First-principles data

| compound | space group | case | functional | average volume per atom [Å³ per atom] | lab value |
|---|---|---|---|---|---|
| cesium rubidium selenide CsRbSe | #62 | - | r2SCAN+rVV10 | 40.1 | - |
| titanium tin silicide Ti5Sn2Si | #140 | - | r²SCAN | 17.4 | - |
| InBeAsTe | #31 | - | r2SCAN+rVV10 | 25.1 | - |
| gadolinium aluminum germanide Gd2AlGe2 | #15 | - | r²SCAN | 21.7 | volume 21.62 Å³/atom (diffraction) |
| chromium fluoride Cr5F13 | #2 | - | r2SCAN+U | 12.7 | - |
| thallium barium lutetium fluoride TlBaLuF6 | #174 | - | r²SCAN | 15.3 | - |
| lanthanum phosphide La4P3 | #166 | - | r2SCAN+rVV10 | 30.8 | - |
| AlMo2C MAX phase | - | - | r2SCAN+rVV10 | 13.1 | - |
| manganese cobalt tin antimonide Mn4Co8Sn3Sb | #221 | - | r²SCAN | 13.2 | - |
| HfBeGa intermetallic | #194 | - | r²SCAN | 14.8 | - |
| magnesium cobalt oxide MgCoO2 | #11 | - | r2SCAN+U | 9.5 | - |
| As2Te | #164 | - | r2SCAN+D4 | 25.1 | - |
| sodium technetium fluoride Na2TcF6 | #164 | - | r²SCAN | 12.8 | - |
| Rb2AuAs | Cmcm | - | r²SCAN | 33.0 | - |
| protactinium nickel arsenide Pa3NiAs6 | #129 | - | r²SCAN | 20.3 | - |
| cobalt zinc germanide CoZnGe2 | #136 | - | r²SCAN | 15.6 | - |
| Al2CuPN4 | #31 | - | r²SCAN | 10.0 | - |
| MgCaSiH | #62 | - | r²SCAN | 17.1 | - |
| YAg2BiSe4 | P3m1 | - | r2SCAN+rVV10 | 26.6 | - |
| WRe2Ni2Os intermetallic | #11 | - | r²SCAN | 13.3 | - |
| RhNa2GeO6 | #146 | - | r²SCAN | 11.8 | - |
| ordered ZrI0.5Br0.5Cl | #2 | - | r2SCAN+rVV10 | 25.7 | - |
| SiC | P-3m1 | no spin | GGA-PBE | 10.8 | SiC (27-layer polytype, R3m): volume 10.34 Å³/atom (diffraction) |
| titanium tantalum phosphide Ti3TaP4 | #156 | - | r²SCAN | 15.6 | - |
| VOCl | #59 | - | r2SCAN+U | 17.1 | volume 16.44 Å³/atom (diffraction) |
| Ba2Zn3P2O2 | I4/mmm | - | r2SCAN+rVV10 | 18.1 | - |
| LaAgSn intermetallic | #186 | - | GGA-PBE | 27.0 | - |
| Y2Co17 | R-3m | - | GGA-PBE | 12.7 | - |
| CsRbBe2O3 | C2/m | - | r2SCAN+rVV10 | 17.1 | - |
| Hg3ZnTe2Cl4 | P63mc | - | r2SCAN+rVV10 | 31.9 | - |
| YMg3 intermetallic | #221 | - | GGA-PBE | 25.5 | - |
| ordered Mg0.5Cd0.5Po | #160 | - | r2SCAN+rVV10 | 37.0 | - |